[DFT-PBEsol] omega-Zr: mean density of states in a window of roughly ±0.2 eV centred on EF = 0.956 states/eV per atom
[SevenNet-0 (machine-learned potential)] TiV2NbO8 in Cmm2: minimum optical phonon frequency ω_min at the Γ point (imaginary modes negative) = -97.24 cm⁻¹
[DFT-PBEsol] Nb3TiC2 in Cm (remark: doubtful): mean density of states in a window of roughly ±0.2 eV centred on EF = 0.346 states/eV per atom
[DFT-PBEsol] HgMnTe2 in R3m (remark: not the ground state): volume = 32.6 A^3/atom
[rev-vdW-DF2] PbMgO2 in P4mm: volume = 17.5 A^3/atom
[PBE+U] AgMnP2O7 in P2_1: heat of formation = -2.25 eV per atom
[DFT-PBE] LiIn in Fd-3m: mean density of states in a window of roughly ±0.2 eV centred on EF = 0.217 states/eV per atom, average band velocity magnitude at EF = 6.308 10⁵ m/s
[DFT-PBEsol] NiCuSe2S2 in P2/m: lattice parameter a = 4.795 angstrom, lattice constant b = 3.640 angstrom, c-axis length = 5.739 angstrom, mass per unit volume = 5.708 g/cm3, average nearest-neighbor distance = 2.282 angstrom, angle β between the conventional lattice vectors a and c = 90.51 deg
[DFT-PBEsol] ordered Hf0.25Zr0.75O2 in P-42m, biaxially strained by +1% in the (001) plane: minimum optical phonon frequency ω_min at the Γ point (imaginary modes negative) = 81.14 cm⁻¹, one-third of the trace of the high-frequency dielectric tensor = 5.498, directionally averaged long-wavelength refractive index = 2.345, birefringence Δn (ne − no) = -0.143
[MACE-MPA-0 (machine-learned potential)] La2Au4AgSn in R-3m: bulk modulus B0 = 69 GPa
[DFT-r2SCAN] YBa2NbO6 in P4/mmm: volume = 15.3 A^3/atom; vs lab value: YBa2NbO6 (Fm-3m): volume = 14.99 Å³/atom (diffraction)
[TASK] YScAlN3 in Imm2, +3.6% uniaxial strain along [001]: calculated band gap = 1.25 eV
[DFT-PBE] ordered Sn0.125Si0.375Ge0.5 in P-43m, biaxially strained by +2% in the (001) plane: minimum optical phonon frequency ω_min at the Γ point (imaginary modes negative) = 74.57 cm⁻¹
[DFT-r2SCAN] WFe2B3 in Amm2: mean density of states in a window of roughly ±0.4 eV centred on EF = 0.449 states/eV per atom, spin polarisation in the vicinity of the Fermi level = -19.96 %, largest atomic spin magnetic moment = 2.142 μ_B
[DFT (LDA)] TeMoN2Br2 in P-6m2 (remark: doubtful): net spin moment = 0.00 Bohr magnetons per atom
[HSE06@PBE] InGa3Al2N6 in P3m1, -2.25% (0001) biaxial strain, out-of-plane dimension fixed: calculated min. direct gap = 2.215 eV